Computed values

r2SCAN gives V5Mn4Fe2 in R-3m a largest local moment of 2.72 Bohr magnetons, a magnetization of 0.35 T and a spin polarization ratio at the Fermi energy (absolute value) of 27 %. r2SCAN gives MnCo4Ga3 in Pmmm a largest local moment of 3.34 Bohr magnetons, a magnetization of 0.63 T, a spin polarization ratio at the Fermi energy (absolute value) of 46 % and an energy by which FM order is favored over the best competing order of 9 meV per magnetic atom. r²SCAN+rVV10 gives MnIn16GeAs6Se36 in P1 (remark: the magnetic order is undecided) a largest local moment of 4.35 Bohr magnetons, a magnetization of 0.04 T and an energy by which FM order is favored over the best competing order of -1 meV per magnetic atom. r2SCAN gives Y5MnGa3 in P63/mcm a largest local moment of 4.31 Bohr magnetons, a magnetization of 0.00 T, a spin polarization ratio at the Fermi energy (absolute value) of 0.00 % and an energy by which FM order is favored over the best competing order of -47 meV per magnetic atom. r²SCAN+U gives Ni(HCO3)2 in Pbca (remark: the magnetic order is undecided) a largest local moment of 1.73 Bohr magnetons, a magnetization of 0.22 T and an energy by which FM order is favored over the best competing order of 1 meV per magnetic atom. r2SCAN gives Tc3Ge in P63/mmc (remark: the magnetic order is undecided) a largest local moment of 0.46 Bohr magnetons, a magnetization of 0.00 T, a spin polarization ratio at the Fermi energy (absolute value) of 0.00 % and an energy by which FM order is favored over the best competing order of -3 meV per magnetic atom. r2SCAN gives MnFeSn4 in P4/m a largest local moment of 3.58 Bohr magnetons, a magnetization of 0.00 T, a spin polarization ratio at the Fermi energy (absolute value) of 0.00 % and an energy by which FM order is favored over the best competing order of -53 meV per magnetic atom. r2SCAN gives CoSc9Al2Ta3Nb9O48 in P1 (remark: the magnetic order is undecided) a largest local moment of 2.89 Bohr magnetons, a magnetization of 0.06 T and an energy by which FM order is favored over the best competing order of -1 meV per magnetic atom. HSE06 gives Bi12AuGa11O48 in C2/m (remark: the magnetic order is undecided) a largest local moment of 0.37 Bohr magnetons and a magnetization of 0.01 T. revTPSS gives Ti2ZnN in P-3m1 (remark: the magnetic order is undecided) a largest local moment of 0.11 Bohr magnetons, a magnetization of 0.06 T and a spin polarization ratio at the Fermi energy (absolute value) of 22 %. r2SCAN gives CsAgUTeS2 in Cmcm (remark: the magnetic order is undecided) a largest local moment of 1.98 Bohr magnetons, a magnetization of 0.12 T and an energy by which FM order is favored over the best competing order of 0.0 meV per magnetic atom. r2SCAN gives MnGaN2 in Pna21 a largest local moment of 3.15 Bohr magnetons, a magnetization of 0.00 T and an energy by which FM order is favored over the best competing order of -27 meV per magnetic atom. r2SCAN gives Y4MgGaSi2 in I4/mcm (remark: the magnetic order is undecided) a largest local moment of 0.04 Bohr magnetons, a magnetization of 0.03 T, a spin polarization ratio at the Fermi energy (absolute value) of 5 % and an energy by which FM order is favored over the best competing order of 0.0 meV per magnetic atom. r2SCAN gives VMoO5 in Pnma a largest local moment of 0.43 Bohr magnetons, a magnetization of 0.00 T and an energy by which FM order is favored over the best competing order of -50 meV per magnetic atom. In experiments on VMoO5 (P4/n), the ordered moment is 0.41 μB (for V, 2 K, neutron powder diffraction). r²SCAN+U predicts that Sr7CrTa4V4O24 in Cmm2 has a largest local moment of 3.00 Bohr magnetons, a magnetization of 0.00 T and an energy by which FM order is favored over the best competing order of -25 meV per magnetic atom. r2SCAN predicts that Ti2MnCo3 in R-3m has a largest local moment of 2.81 Bohr magnetons, a magnetization of 0.71 T, a spin polarization ratio at the Fermi energy (absolute value) of 13 % and an energy by which FM order is favored over the best competing order of 103 meV per magnetic atom.